DFT results

Crystal	Symmetry	System	Method	Remark	Result	measured
ScYN₂	P4/mmm, tetragonal	-	PET-OMat-S (machine-learned potential)	-	Hill-averaged shear modulus G_H 130.3 GPa; aggregate Young's modulus Y (VRH) 311.3 GPa; C11 344.6 GPa; C12 76.66 GPa; C13 86.96 GPa; C33 340.5 GPa	-
NaLiTaNbO₆	R3, rhombohedral	+0.75% (0001) biaxial strain	HSE06@PBE	-	calculated min. direct gap 5.047 eV	-
Sb	Pm-3m	-	r²SCAN+D4	-	incompressibility 66 GPa	Sb (R-3m): bulk modulus = 38.3 GPa (298 K)
Eu₂HgIn	Fm3̄m, cubic	-	DFT (PBE)	-	mean Fermi speed 2.166 10⁵ m/s; largest local spin magnetic moment μ_spin 6.567 μ_B	-
CdHgNi₄O₈	I4̄m2, tetragonal	-	PET-OMat-S (machine-learned potential)	without LO-TO splitting	ω_max(Γ) 614 1/cm	-
Co₂NiSi₆	P3̄m1, trigonal	at a pressure of 12 GPa	DFT (PBEsol)	-	density of states within about 0.2 eV of the Fermi energy 0.206 states/eV per atom	-
molybdenum sulfide selenide	P3̄m1, trigonal	+1.6% (0001) biaxial strain	HSE06@PBE	-	calculated bandgap 0.73 eV	MoSeS (P3m1): optical gap = 1.68 eV (film, 1 layer, photoluminescence)
GeSb₂S₄	R3m, rhombohedral	-	r2SCAN meta-GGA	doubtful: the gap is so narrow that the bands may be inverted	electron band mass 0.63 m₀	-
BaGaBO₃H₂	P6₃/m, hexagonal	lattice fixed to that of BaGaBO₃F₂	vdW-DF	-	calculated bandgap 3.77 eV	-
patronite vanadium tetrasulfide	C2/c, monoclinic	-	HSE06 hybrid DFT	-	calculated min. direct gap 1.613 eV	band gap = 1.0 eV (approximate)
Nb₃AsP₂	Cm, monoclinic	Cm configuration, 50% heteroatomic pairs	PET-MAD-S 1.6 (machine-learned potential)	-	atomic volume 16.5 A^3/atom	-
NaScNb2O6	P4/mmm	-	PW91	-	formation enthalpy -2.63 eV/atom	-